Task: estimate the r2SCAN+rVV10 result for PdCl3 (R-3c, no. 167).
Answer: largest site-resolved magnetic moment 0.75 Bohr magnetons, volume magnetization μ_0M 0.00 T, magnitude of the spin polarisation P at the Fermi energy 0.0 % and E(lowest non-FM order) − E(FM) -19.5 meV per magnetic atom

Q: What does r2SCAN+rVV10 give for MnMoTeO6 (P21212, no. 18)?
A: The largest site-resolved magnetic moment is 4.13 Bohr magnetons, the volume magnetization μ_0M is 0.00 T and the E(lowest non-FM order) − E(FM) is -18 meV per magnetic atom.

Task: estimate the r²SCAN result for MgVO3 (C2/m, no. 12).
Answer: largest site-resolved magnetic moment 0.64 Bohr magnetons, volume magnetization μ_0M 0.00 T and E(lowest non-FM order) − E(FM) -82 meV per magnetic atom

Task: estimate the r²SCAN result for Co5H (C2/c, no. 15).
Answer: largest site-resolved magnetic moment 1.95 Bohr magnetons, volume magnetization μ_0M 1.80 T, magnitude of the spin polarisation P at the Fermi energy 61 % and E(lowest non-FM order) − E(FM) 122 meV per magnetic atom

Task: estimate the r2SCAN+U result for Ca3Co5O10 (Cm, no. 8) (remark: the magnetic order is undecided).
Answer: largest site-resolved magnetic moment 0.90 Bohr magnetons, volume magnetization μ_0M 0.06 T and E(lowest non-FM order) − E(FM) 0.0 meV per magnetic atom

Q: What does r2SCAN+rVV10 give for Co5O8 (F-43m, no. 216)?
A: The largest site-resolved magnetic moment is 2.63 Bohr magnetons, the volume magnetization μ_0M is 0.47 T, the magnitude of the spin polarisation P at the Fermi energy is 100 % and the E(lowest non-FM order) − E(FM) is 36 meV per magnetic atom.

Q: What does r²SCAN give for TlGdTe2 (R-3m)?
A: The largest site-resolved magnetic moment is 7.03 Bohr magnetons, the volume magnetization μ_0M is 0.00 T and the E(lowest non-FM order) − E(FM) is -3 meV per magnetic atom.

Task: estimate the r2SCAN+U result for Cr2SiO5 (C2/c, no. 15).
Answer: largest site-resolved magnetic moment 2.32 Bohr magnetons, volume magnetization μ_0M 0.00 T and E(lowest non-FM order) − E(FM) -54 meV per magnetic atom

Task: estimate the r²SCAN result for Sc2CrTaN4 (P63/mmc).
Answer: largest site-resolved magnetic moment 2.34 Bohr magnetons, volume magnetization μ_0M 0.00 T, magnitude of the spin polarisation P at the Fermi energy 0.0 % and E(lowest non-FM order) − E(FM) -77 meV per magnetic atom

Q: What does r2SCAN+U give for Li2CrO3 (P-1, no. 2) (remark: the magnetic order is undecided)?
A: The largest site-resolved magnetic moment is 1.83 Bohr magnetons, the volume magnetization μ_0M is 0.49 T and the E(lowest non-FM order) − E(FM) is 3 meV per magnetic atom.

Q: What does r²SCAN give for Cr2S2Cl (Pnma)?
A: The largest site-resolved magnetic moment is 3.23 Bohr magnetons, the volume magnetization μ_0M is 0.00 T and the E(lowest non-FM order) − E(FM) is -25 meV per magnetic atom.

Task: estimate the r2SCAN+U result for HgFe2O4 (Fd-3m, no. 227).
Answer: largest site-resolved magnetic moment 4.01 Bohr magnetons, volume magnetization μ_0M 0.00 T and E(lowest non-FM order) − E(FM) -29 meV per magnetic atom

Task: estimate the r2SCAN+U result for SrCo3O6 (C2/m, no. 12).
Answer: largest site-resolved magnetic moment 1.04 Bohr magnetons, volume magnetization μ_0M 0.00 T and E(lowest non-FM order) − E(FM) -4 meV per magnetic atom

Q: What does PBE give for GdOsB2 (Pnma)?
A: The largest site-resolved magnetic moment is 6.86 Bohr magnetons, the volume magnetization μ_0M is 1.56 T, the magnitude of the spin polarisation P at the Fermi energy is 2 % and the E(lowest non-FM order) − E(FM) is 9 meV per magnetic atom.

Task: estimate the r²SCAN result for LuNi4Au (F-43m).
Answer: largest site-resolved magnetic moment 0.39 Bohr magnetons, volume magnetization μ_0M 0.19 T, magnitude of the spin polarisation P at the Fermi energy 66 % and E(lowest non-FM order) − E(FM) 6 meV per magnetic atom

Task: estimate the PBE result for VBO3 (C2/c).
Answer: largest site-resolved magnetic moment 1.41 Bohr magnetons, volume magnetization μ_0M 0.00 T and E(lowest non-FM order) − E(FM) -2.8 meV per magnetic atom
In the lab, VBO3 (R-3c) shows a saturation moment per atom of 0.362 μB (single crystal, static magnetisation).

Q: What does r2SCAN+U give for KTi(SO4)2·H2O (P21/m) (remark: the magnetic order is undecided)?
A: The largest site-resolved magnetic moment is 0.73 Bohr magnetons, the volume magnetization μ_0M is 0.00 T and the E(lowest non-FM order) − E(FM) is 0.0 meV per magnetic atom.

Task: estimate the r²SCAN result for HfCrB4 (Pbam, no. 55) (remark: the magnetic order is undecided).
Answer: largest site-resolved magnetic moment 1.15 Bohr magnetons, volume magnetization μ_0M 0.27 T and magnitude of the spin polarisation P at the Fermi energy 24 %

Q: What does r2SCAN+rVV10 give for RbFeN (P4/nmm, no. 129)?
A: The largest site-resolved magnetic moment is 2.71 Bohr magnetons, the volume magnetization μ_0M is 0.00 T, the magnitude of the spin polarisation P at the Fermi energy is 0.0 % and the E(lowest non-FM order) − E(FM) is -340 meV per magnetic atom.

Task: estimate the r2SCAN+rVV10 result for Mn2ZnAl2P4 (P3m1).
Answer: largest site-resolved magnetic moment 3.72 Bohr magnetons, volume magnetization μ_0M 0.00 T and E(lowest non-FM order) − E(FM) -348.1 meV per magnetic atom

Q: What does r2SCAN+rVV10 give for Mn4SnTe2 (I4/mmm)?
A: The largest site-resolved magnetic moment is 4.20 Bohr magnetons, the volume magnetization μ_0M is 0.00 T and the E(lowest non-FM order) − E(FM) is -288 meV per magnetic atom.

Task: estimate the HSE06 result for NaMnF3 (Cmcm, no. 63).
Answer: largest site-resolved magnetic moment 4.26 Bohr magnetons, volume magnetization μ_0M 0.00 T and E(lowest non-FM order) − E(FM) -10 meV per magnetic atom

Q: What does r2SCAN+rVV10 give for TaNiGa (Cmcm, no. 63) (remark: the magnetic order is undecided)?
A: The largest site-resolved magnetic moment is 0.44 Bohr magnetons, the volume magnetization μ_0M is 0.24 T, the magnitude of the spin polarisation P at the Fermi energy is 28 % and the E(lowest non-FM order) − E(FM) is 4 meV per magnetic atom.

Q: What does r²SCAN give for Ra2FeMoO6 (Fm-3m, no. 225)?
A: The largest site-resolved magnetic moment is 3.73 Bohr magnetons, the volume magnetization μ_0M is 0.34 T, the magnitude of the spin polarisation P at the Fermi energy is 100 % and the E(lowest non-FM order) − E(FM) is 17 meV per magnetic atom.

Task: estimate the r²SCAN result for SrCaMn2Ge2 (P4mm, no. 99).
Answer: largest site-resolved magnetic moment 3.96 Bohr magnetons, volume magnetization μ_0M 0.00 T and E(lowest non-FM order) − E(FM) -299 meV per magnetic atom

Q: What does r²SCAN give for LaGdAu (Pnma)?
A: The largest site-resolved magnetic moment is 7.19 Bohr magnetons, the volume magnetization μ_0M is 0.00 T, the magnitude of the spin polarisation P at the Fermi energy is 0.0 % and the E(lowest non-FM order) − E(FM) is -33 meV per magnetic atom.

Task: estimate the r2SCAN+rVV10 result for KOsWO6 (Imma, no. 74).
Answer: largest site-resolved magnetic moment 1.14 Bohr magnetons, volume magnetization μ_0M 0.00 T and E(lowest non-FM order) − E(FM) -116 meV per magnetic atom

Q: What does r²SCAN give for Cs6I5 (C2/m, no. 12)?
A: The largest site-resolved magnetic moment is 0.02 Bohr magnetons.

Q: What does PBE give for EuMg2 (P6/mmm, no. 191)?
A: The largest site-resolved magnetic moment is 6.95 Bohr magnetons, the volume magnetization μ_0M is 0.00 T, the magnitude of the spin polarisation P at the Fermi energy is 0.0 % and the E(lowest non-FM order) − E(FM) is -1 meV per magnetic atom.

Task: estimate the r2SCAN+U result for Li4GeV2SiO10 (P-4m2, no. 115).
Answer: largest site-resolved magnetic moment 0.71 Bohr magnetons, volume magnetization μ_0M 0.00 T and E(lowest non-FM order) − E(FM) -1 meV per magnetic atom

Q: What does r2SCAN+rVV10 give for CrOBr (Pmmn, no. 59) (remark: the magnetic order is undecided)?
A: The largest site-resolved magnetic moment is 2.44 Bohr magnetons, the volume magnetization μ_0M is 0.67 T and the E(lowest non-FM order) − E(FM) is 0.2 meV per magnetic atom.

Task: estimate the r²SCAN result for EuNiGa4 (Cmcm, no. 63).
Answer: largest site-resolved magnetic moment 6.68 Bohr magnetons, volume magnetization μ_0M 0.00 T, magnitude of the spin polarisation P at the Fermi energy 0.0 % and E(lowest non-FM order) − E(FM) -12 meV per magnetic atom